crystal	symmetry	case	theory	remark	result	observed
Cu3Ag	P4/nmm	-	DFT (r2SCAN)	-	phonon cut-off frequency ν_max 245 1/cm	-
Ba4Ga4SnSe12	P-421c	-	r2SCAN+rVV10 and r2SCAN	-	band center of the strongest IR absorption 225 1/cm; intensity of the strongest infrared line 717 km/mol; total infrared intensity 3960 km/mol; maximum polar-mode LO frequency ωLO 286 1/cm	-
RbPd2F5	Imma	-	DFT (r2SCAN)	-	√⟨u²⟩ per Cartesian component for Rb at 298 K 0.166 angstrom; √⟨u²⟩ per Cartesian component for Pd at 298 K 0.108 angstrom; √⟨u²⟩ per Cartesian component for F at 298 K 0.152 angstrom	-
Zn3MnF8	Cm	-	r2SCAN+U	without LO-TO splitting	highest optical phonon frequency at Γ 568 1/cm	-
Sr2CuZn2P3	P63/mmc	n-type carriers	r2SCAN with spin–orbit coupling	The undoped crystal's own electrons and holes change the coefficient by 10 μV/K or more up to 10¹⁹ per cm³ at 600 K and up to 10²⁰ at 900 K, and the second set's often at heavier doping and lower temperature too. Those values, of which some even have their sign reversed, hang on the gap, and on giving electrons and holes the same relaxation time. r2SCAN usually makes a gap too narrow. HSE06 gives these bands a gap of 0.81 eV	S (300 K, doping 1e+18 cm⁻³) -524 μV K⁻¹; S (300 K, doping 1e+19 cm⁻³) -330 μV K⁻¹; S (300 K, doping 1e+20 cm⁻³) -158 μV K⁻¹; S (300 K, doping 1e+21 cm⁻³) -64 μV K⁻¹	-
NaMgH3	Pnma	-	DFT (r2SCAN)	-	atomic volume 11.0 Å³ per atom	volume 11.38 Å³/atom (diffraction)
V3O5	P-1	-	r2SCAN+U	-	isochoric specific heat capacity (298 K) 0.634 kJ/(kg K)	-
Co5FeS8	F-43m	-	r2SCAN+U	without LO-TO splitting	highest optical phonon frequency at Γ 408 1/cm	-